First-principles data

At the HSE06 level, K2CdSiTe4 [Fmm2] shows a maximum first-shell bond length around potassium of 4.342 Å.

According to PET-OMat-S (machine-learned potential), In6Te2S [C2/m] has a lowest optical phonon frequency at Γ (imaginary shown as negative) of 19.29 1/cm.

According to GFN1-xTB (tight binding), germanium-III (+0.5% biaxial strain in the (001) plane) has a cell volume per atom of 22.5 Å³/atom. As measured, unstrained Ge (P43212) has a volume of 20.45 Å³/atom (diffraction).

According to HSEsol, ordered PbS0.5Se0.25Te0.25 [I-42m] has a calculated band-gap energy of 0.60 eV.